DFT results

According to PET-MAD-S 1.6 (machine-learned potential), In4PSb3 (#8) has a volume of 32.4 Å³/atom. According to DFT-PBE, AuAlO2 (#156) (remark: doubtful: it relaxed to a cell whose proportions differ from the given one's by over 8%) has a volume of 14.3 Å³/atom. According to DFT-PBEsol, GaAl2P3 (#156) (-1% isotropic strain within the (11-20) plane) has a volume of 20.1 Å³/atom. At the DFT (LDA) level, γ-Ge3N4 (Fd-3m) shows a volume of 10.0 Å³/atom. At the SevenNet-0 (machine-learned potential) level, In2GaAlP2As2 (#6) (+1.2% isotropic strain within the (010) plane) shows a volume of 25.2 Å³/atom. According to rSCAN, Ti2PbSnO6 (R-3) has a volume of 15.5 Å³/atom. At the DFT (LDA) level, TiSiC2 (#156) (-0.8% isotropic strain within the (11-20) plane) shows a volume of 11.2 Å³/atom. At the PET-OMat-S+D3(BJ) (machine-learned potential) level, Pb2ZrTiO6 (#44) shows a volume of 13.5 Å³/atom. According to DFT (LDA), Cd5Hg3Te8 (#6) (Pm ordering, 46% unlike pairs) has a volume of 33.3 Å³/atom. According to DFT-PBEsol, K4AgAuP2 (#12) (C2/m ordering, 33% unlike pairs) has a volume of 27.3 Å³/atom. At the PET-MAD-S 1.6 (machine-learned potential) level, Cd3Zn2S3Se2 (#8) (uniaxial strain ε = +2.25% along [001]) shows a volume of 24.3 Å³/atom. At the DFT (LDA) level, PbZrO3 (#38) (-1.6% isotropic strain within the (010) plane) shows a volume of 13.8 Å³/atom. In the lab, unstrained PbZrO3 (Amm2) shows a volume of 14.36 Å³/atom (diffraction). According to SevenNet-l3i5 (machine-learned potential), RuNiSi4 (#123) (+1.5% isotropic strain within the (110) plane) (remark: doubtful: it relaxed to a cell whose proportions differ from the given one's by over 8%) has a volume of 14.3 Å³/atom. According to DFT (LDA), B2 RuAl (#221) has a volume of 12.9 Å³/atom. As measured, it has a volume of 13.39 Å³/atom (diffraction). At the DFT-PBEsol level, Zr2Co2In (#127) (uniaxial strain ε = -3% along [100]) shows a volume of 16.3 Å³/atom. According to CHGNet 0.3.0 (machine-learned potential), Be2RuPt (#123) (P = 6 GPa) has a volume of 10.9 Å³/atom.